First-principles data

Compound & Space group & Case & Theory & Remark & Result & experiment \\
\hline
ordered Mg0.25Cd0.625Zn0.125O & P4mm, no. 99 & - & rev-vdW-DF2 & - & density 5.972 g/cm³; mean distance to the nearest neighbour 2.156 Å; lattice constant a 4.089 Å; lattice constant c 13.37 Å; mean distance from the Cd site to its 4 nearest neighbours 2.230 Å & - \\
Ca2CoNi3 & C2/m & - & DFT (LDA) & - & density of states within about 0.4 eV of the Fermi level 1.133 states/eV per atom; largest spin moment on one atom 0.422 μB & - \\
Sr3LaRuZnO8 & Amm2, no. 38 & -1.6% biaxial strain in the (100) plane & MACE-MPA-0+D3(BJ) (machine-learned potential) & - & volume 13.7 Å³ per atom & - \\
TaNi7 & Fm-3m & -1.5% uniaxial strain along [110] & SevenNet-0 (machine-learned potential) & - & energy relative to the unstrained cell 1.489 meV/atom; uniaxial stress, positive in tension -2.818 GPa & - \\
IrI3 & R-3, no. 148 & - & MACE-MPA-0 (machine-learned potential) & doubtful: it includes the strain energy of another functional's geometry & formation energy -0.32 eV per atom & - \\
Pb2TeSe6 & C2/m, no. 12 & - & r2SCAN+rVV10 & - & calculated band gap 0.00 eV & - \\
MgMnCoPt & F-43m & - & hybrid DFT (HSE06) & - & magnetic moment 1.53 μB per atom & - \\
Sc5Al3 & I4/mcm, no. 140 & - & DFT (PBEsol) & - & density of states within about 0.4 eV of the Fermi level 1.097 states/eV per atom & - \\
CsB3S5 & P1 & -3% uniaxial strain along [100] & DFT (PBEsol) & - & energy relative to the unstrained cell 3.422 meV/atom; uniaxial stress, positive in tension -1.555 GPa & - \\
ordered Hf0.2Ti0.8C & R-3m, no. 166 & +3% uniaxial strain along [11-20], other dimensions held & PET-OMat-S (machine-learned potential) & - & energy relative to the unstrained cell 13.12 meV/atom; uniaxial stress, positive in tension 12.86 GPa & - \\
TaWIrNi5 & Amm2, no. 38 & - & r2SCAN+rVV10 & - & volume 12.2 Å³ per atom & - \\
CrFe3 & Pm-3m, no. 221 & - & MACE-MPA-0 (machine-learned potential) & - & volume 10.8 Å³ per atom & - \\
PdAu8 & I4/mmm, no. 139 & - & MACE-MPA-0 (machine-learned potential) & - & elastic constant C44 34.65 GPa; Poisson's ratio (Hill average) 0.414; longitudinal speed of sound in a polycrystal 3.138 km/s; transverse speed of sound in a polycrystal 1.203 km/s; elastic Debye temperature 155.8 K & - \\
MnCoZrSi2 & I-4m2, no. 119 & - & SOGGA & - & calculated band gap 0.00 eV & - \\
ordered Mg0.25Cd0.25Zn0.5O & Pmm2, no. 25 & - & DFT (r2SCAN) & - & volume 12.8 Å³ per atom & - \\
Na3CrI6 & P-31c, no. 163 & - & PET-OMat-S (machine-learned potential) & - & shear modulus (Hill average) 4.77 GPa; Young's modulus (Hill average) 12.66 GPa; elastic constant C11 19.16 GPa; elastic constant C12 10.36 GPa; elastic constant C13 8.41 GPa; elastic constant C33 18.38 GPa & - \\
Zr5Ru4In & P4/mmm & - & PET-OMat-S (machine-learned potential) & without LO-TO splitting & highest zone-center phonon 259 cm⁻¹ & - \\
C8H8Br4 & P2_1/c, no. 14 & +2.25% biaxial strain in the (001) plane, other dimensions held & HSE06+D3 & - & calculated band gap 4.59 eV & - \\
ZrRuFeGe & F-43m, no. 216 & - & DFT (PBEsol) & - & lowest optical phonon at the zone centre (negative if imaginary) 190.9 cm⁻¹; onset of strong absorption (10 per μm) 0.730 eV; reflectance at 589 nm 54.30 %; refractive index at 589 nm 4.713; extinction coefficient at 589 nm 2.935; refractive index at 193 nm 1.796 & - \\
Co2B & I4/mcm, no. 140 & +1% uniaxial strain along [110], other dimensions held & HSE12s & doubtful: it relaxed to a cell whose proportions differ from the given one's by over 8% & density of states within about 0.2 eV of the Fermi level 0.292 states/eV per atom; spin polarisation near the Fermi level -55.05 %; largest spin moment on one atom 2.339 μB; energy relative to the unstrained cell 73.81 meV/atom; uniaxial stress, positive in tension -7.248 GPa & unstrained Co2B (tetragonal I4/mcm): ordered moment = 0.76 μB (for Co, magnetization) \\
SnPt2Se6 & C2/m & - & r2SCAN+D3(BJ) & - & volume 23.4 Å³ per atom & - \\
YSn2 & Cmcm, no. 63 & +2.4% biaxial strain in the (001) plane & DFT (PBEsol) & - & volume 26.0 Å³ per atom & - \\
Be3CdS4 & P-43m, no. 215 & on the lattice of Be3ZnS4 & hybrid DFT (HSE06) & - & calculated band gap 4.04 eV & - \\
Hf2CuCo3 & P6_3/mmc, no. 194 & - & PET-OMat-S (machine-learned potential) & - & volume 13.8 Å³ per atom & - \\